Experimentally, GeP (C2/m) has a formation enthalpy of -21 kJ/mol (298.15 K). With PBEsol+D3(BJ), we obtain for monoclinic GeP (C2/m) (remark: doubtful: it includes the strain energy of another functional's geometry) a ΔE_f of 0.0 eV atom⁻¹.
With SCAN, we obtain for tetragonal CsMn2P2 (I4/mmm) a calculated energy gap of 0.0 eV.
With rVV10, we obtain for a neutral Mo-on-Se antisite (site 3 of 7) in W3MoSe7Te (Cm) (24-atom cell, from the pure elements) a formation enthalpy of 4.7 eV.
Calculations on monoclinic GaAl2AsSb2 (Cm) with HSE06@PBE yield a calculated largest spacing between adjacent energy levels near the Fermi level of 1.083 eV and a calculated electronic gap between occupied and empty levels of 1.083 eV.
Measurements on SiO2 (amorphous) find an electron affinity of 0.9 eV (298 K). With PBE, we obtain for the (001) surface of stishovite (SiO2) (P42/mnm) (5.4 Å film) a conduction band minimum below the vacuum level of 3.7 eV.
Experiment gives CdSe (phase not stated) a band gap of 1.74 eV (direct, approximate). Calculations on CdSe (Fm-3m) with PBEsol+D3 yield a calculated energy gap of 0.0 eV.
Calculations on a neutral tungsten vacancy defect (VW) in tetragonal WTaO4 (P-421m) (24-atom cell, chemical potentials of the pure elements) with optB88-vdW (remark: doubtful: it includes the strain energy of another functional's geometry) yield a formation enthalpy of 0.2 eV.
Calculations on the (010) surface of Sc3In2N5 (Immm) (4.5 Å film) with rev-vdW-DF2 yield a conduction band minimum below the vacuum level of 2.8 eV.
Calculations on the (110) surface of Mg2CdO3 (I4/mmm) (4.4 Å film) with PBE0@PBE yield a calculated smallest valence-to-conduction band gap at the same k-point of 4.463 eV.
Experimentally, BaCu2O2 (I41/amd) has a volume of 16.48 Å³/atom (diffraction). With rigid-ion Morse (force field), we obtain for tetragonal BaCu2O2 (I41/amd) (remark: doubtful: it relaxed to a cell whose proportions differ from the given one's by over 8%) a mean atomic volume of 16 Å³ per atom.
When GaTe0.5Se0.5 (alloy, monoclinic, C2/m) is measured, the band gap is 1.8 eV (nanostructure, photoluminescence). With LDA, we obtain for a 2D sheet of rhombohedral Ga2TeSe (R3m) (number of layers: 1) a calculated energy gap of 1.2 eV.
Calculations on a gold substitutional on cadmium (AuCd) in monoclinic MgCdZnO3 (P21/m) (1 in every 4 substituted) with r2SCAN (remark: doubtful) yield a ΔE_sub of 3.5 eV.
Calculations on a nitrogen substitutional on oxygen (NO) in rutile TiO2 (1 in every 16 substituted) with PBE (remark: doubtful: it includes the strain energy of another functional's geometry) yield a ΔE_sub of 4.7 eV.
With PBEsol, we obtain for the rhombohedral ZnSiAsSb(11-20) surface (R3m) (slab thickness = 8.2 Å) a conduction band minimum below the vacuum level of 4.6 eV.
Calculations on the B11 ZrAg(001) surface (slab thickness = 13.1 Å) with MEAM (force field) yield a surface energy σ of 2.5 J m⁻².
With optB86b-vdW, we obtain for a (001)-oriented film of NiCu6 (roughly 8 Å in thickness, a {311} face of the cubic parent, outermost copper substituted with ruthenium) an electronic density of states near the Fermi level (within about 0.2 eV) of 1.346 states/eV per atom, a spin polarisation in the vicinity of the Fermi level of -22.10 % and a maximum site-projected spin moment of 0.453 μ_B.